We ran GAM on a two-dimensional crystal of Pt1 Te2 in C2/m (2 layers) and found that its work function is 4.29 eV. In experiments on Pt1 Te2 (1T, P-3m1), the work function is 4.65 eV (single crystal, (001) face, ultraviolet photoelectron spectroscopy).
We ran GGA-PBEsol on the (11-20) face of Ru1 Ti4 in R-3m (6.6 Å film) and found that its work function is 4.42 eV.
We ran GGA-PBEsol on the (10-10) face of P2 Y1 Zr1 in R-3m (6.6 Å film) and found that its work function is 3.78 eV.
We ran DFT-LDA on the (11-20) face of Ge1 Ni3 Si1 in P-6m2 (11.4 Å film) and found that its work function is 5.16 eV.